Simulation summary

Compound, Symmetry, System, Method, Remark, Result, experiment
zincblende gallium(III) arsenide, F4̄3m, "K_Ga, charge state -2, off-center K, free-carrier scattering neglected, defect concentration 1×10²⁰ cm⁻³", PBEsol (partly with r2SCAN force constants) + T-matrix and Boltzmann transport, "the same calculation in r2SCAN missed its lab check on dopants that give free carriers; the defect's scattering is probably a little low; from a small supercell, whose images affect the defect strongly; rough, as an atom is too loosely held to be harmonic", 200 K lattice thermal conductivity 16.7 W/m·K; 400 K lattice thermal conductivity 10.4 W/m·K; 600 K lattice thermal conductivity 7.76 W/m·K, -
GeClBr₃ → GeClBr₂ + Br (gas phase), -, -, CCSD(T)//ωB97X-D3(BJ), not checked against measurements, 0 K bond dissociation energy 3.13 eV, -
"amorphous mixed oxide of indium, gallium and zinc in the atomic proportions 5:1:6", -, nearest metal to an H on metal at interstitial H (charge -1), r2SCAN, "such values missed their lab check, which had only other elements; a learned potential made the glass; some sites include a lasting rearrangement of the glass; most sites probably have a lower form", ¹¹⁵In C_Q magnitude (mean of 6 In sites) 199 MHz; smallest ¹¹⁵In NMR quadrupolar coupling magnitude C_Q among 6 sites where the atom in question is indium 165 MHz; maximum magnitude of the ¹¹⁵In quadrupolar coupling constant C_Q over 6 In sites 250 MHz; spread (1 s.d.) in the absolute value of the nuclear quadrupole coupling constant C_Q of ¹¹⁵In among 6 sites where the atom is indium 36 MHz, -
wurtzite aluminum nitride, -, "Zr_Al, most stable configuration of each charge state", r2SCAN, not checked against measurements, "Ω_rel at q = 0 9.7 Å³; strain derivative of the formation energy in charge state 0 under tensile biaxial strain in the (001) plane -270 meV/%; dE_f/dε for uniaxial stress ∥ [100] (ε > 0 in tension, q = 0, min. over orientations) -118 meV/%; dE_f/dε for uniaxial stress ∥ [100] (ε > 0 in tension, q = 0, max. over orientations) -85 meV/%", -
reaction Ru(cymene)(tmm)* + O* → Ru(cymene)* + CH2C(CH2)CH2O* on Ru(0001) precovered with 7.5 O per nm², -, "1.59 nm² cell, cymene: p-cymene, tmm: trimethylenemethane", r2SCAN+rVV10//rev-vdW-DF2, "the same calculation in rev-vdW-DF2 missed its lab check on clean surfaces' barriers; only an estimate, as no saddle converged", activation energy relative to the separately adsorbed reactants 0.73 eV, -
gas-phase dissociative electron attachment e⁻ + SiH3CH2SiH2Me → SiH2Me + CH2SiH3⁻, -, "parent molecule: 1,3-disilabutane", CCSD(T)//ωB97X-D3(BJ), not checked against measurements, thermochemical reaction threshold ΔE(0 K) 2.77 eV, -
B in place of one Ni atom in the top plane of the ferromagnetic Ni(100) surface, -, -, BEEF-vdW on rescaled rev-vdW-DF2 geometries, the same calculation in rev-vdW-DF2 missed its lab check on pure metals, "incorporation energy of B in place of Ni (B supplied by gaseous BH₃ minus 3/2 H₂, removed atom added to the ferromagnetic Ni crystal) -1.04 eV; impurity segregation energy, E(this site) − E(same site type 5.2 Å deep) -0.93 eV", -
Mo(C6H6)2 adsorbed on α-cristobalite SiO2(101) with 2.4 OSiMe3 and 2.4 OH per nm², -, "coverage 0.61 per nm², intact", r2SCAN+rVV10, one of several forms of this termination, nearest nonbonded approach of adsorbate Mo to surface H 3.37 Å; maximum adsorption-induced Mo–C bond length change 0.016 Å, -
"initially bare Ag(100), after adsorbing 6.0 Cl per nm²", -, 1.33 nm² cell, rev-vdW-DF2//r2SCAN+rVV10, r2SCAN+rVV10 missed its lab check on level shifts, work function Φ 6.05 eV; shift in work function (ΔΦ) caused by the surface modification 1.52 eV, -
a (110) superlattice of rock-salt SrO and BaO, -, "2 and 1 cation planes in turn, stress-free", HSE06 on r2SCAN+rVV10 geometries, not checked against measurements, energy relative to 0.667 rock-salt SrO + 0.333 rock-salt BaO 47.6 meV per formula unit, -
asymmetric Σ3 (552)//(112) tilt boundary about [11̄0] in BCC W, -, -, PBEsol, the same calculation in r2SCAN missed its lab check, excess energy of the grain boundary per unit area 2.316 J/m^2, -
clean copper (111) surface, -, "reaction Ru(tmm)(CO)3 → Ru(tmm)(CO)2* + CO* (Ru(tmm)(CO)3 = tricarbonyl(trimethylenemethane)ruthenium) at a full inhibitor layer of hexafluoroacetylacetone (enol) (bound by Hhfac → C5HO2F6* + ½ H2; 2.7 per nm²), surface cell area 1.48 nm², p = 10 Pa", transition-state theory on optB88-vdW//r2SCAN+rVV10, "not checked against measurements; a higher saddle may lie on the way; from a constrained structure, not a true saddle; the inhibitors move aside, over an unknown barrier; with estimated vibrations", "activation energy of the reaction from the adsorbed state, from the local Arrhenius slope at 250 °C 2.13 eV; common logarithm of the forward reaction rate coefficient (per second, from the adsorbed state) at 250 °C -7.5; base-10 logarithm of the per-site forward rate in s⁻¹ at 250 °C, assuming no reverse reaction -16.9", -
amorphous indium zinc oxide with an atomic In:Zn ratio of 1:3, -, "Zn atom (bonded to 4 O; 3.81 Å from the defect) at an O vacancy holding one H (charge +1; as H on metal; the missing O was bonded to 1 In and 3 Zn; nearest metals Zn at 1.9 Å, In at 2.1 Å, Zn at 2.3 Å, Zn at 2.8 Å and Zn at 3.2 Å)", r2SCAN, "not checked against measurements; a learned potential made the glass; without the cell's charged background, about 0.2 eV higher per unit of positive charge; with the core hole its sign may differ", Zn 1s XPS binding energy shift (initial-state approximation) referenced to the mean of all Zn sites in the defect-free film 0.70 eV; initial-state ΔBE(Zn 1s) vs. the same atom without the defect 0.11 eV, -
"Si(100)-(2×1) with two H atoms per dimer, one at each end", -, "C atom (in C5H6F3O2; bonded to 2 C and O) of reacted trifluoroacetylacetone (enol) (turned into C5H6F3O2 (with H from the slab, on Si)), adsorbate coverage of 0.85 per nm²", r2SCAN ΔSCF on r2SCAN+rVV10 geometries, not checked against measurements; other products may be lower, "core-level C 1s binding-energy shift (relative to C bonded to O and 2 C in gaseous Htfac, 1.31, 1.38 and 1.48 Å from its heavy neighbours) -2.50 eV; initial-state part of the C 1s shift (relative to C bonded to O and 2 C in gaseous Htfac, 1.31, 1.38 and 1.48 Å from its heavy neighbours) -1.33 eV; final-state (screening) part of the C 1s shift (relative to C bonded to O and 2 C in gaseous Htfac, 1.31, 1.38 and 1.48 Å from its heavy neighbours) -1.17 eV", -
CuNiSb₂, P3̄m1, -, RPBE, -, cell length a 4.1433 Å; unit-cell parameter c 5.2064 Å, "a = 4.051, c = 5.138 Å (diffraction)"
4H-silicon carbide, -, "K_C, substitutional site 2b, coordination number 4 with Si ligands, mean bond length at the site 1.88 Å", HSE06, -, "shortest K–Si bond length, q = +2 2.62 Å; magnitude of the K displacement from its lattice site for defect charge +2 0.06 Å; shortest K–Si bond length, q = +1 2.65 Å; magnitude of the K displacement from its lattice site for defect charge +1 0.02 Å; shortest K–Si bond length, q = 0 2.42 Å; magnitude of the K displacement from its lattice site for defect charge 0 0.90 Å", -